Benchmark for C16H8F2N2O2 (P21/c)

Volume. Calculations give 9.758 Å³/atom with rVV10, 9.59 Å³/atom with r2SCAN+rVV10 and 9.761 Å³/atom with r2SCAN+D3(BJ). Experiment gives 10.04 Å³/atom (100 K, diffraction) and 10.15 Å³/atom (100 K, diffraction).